When AsP3Sb4Sc8 in I4/mmm is calculated with HSE03, the electronic DOS in a window of about ±0.4 eV centered on the Fermi energy is 0.111 states/eV per atom. When La2O7Zr2 in Fd-3m ((111) biaxial strain, ε = +1.2%) is calculated with r2SCAN, the calculated energy band gap is 4.53 eV. Experimentally, AlAs (F-43m) has a band gap of 2.16 eV (298 K). We ran rSCAN on wurtzite AlAs in P63mc and found that its calculated energy band gap is 2.08 eV. Measurements on Ba2BrH3 (P-3m1) find a = 4.449, c = 7.545 Å (diffraction). When Ba2BrH3 in P-3m1 is calculated with HSE06, the cell length a is 4.447 angstrom, the lattice constant c is 7.640 angstrom, the theoretical density is 4.538 g/cm3 and the mean nearest-neighbor separation is 2.773 angstrom.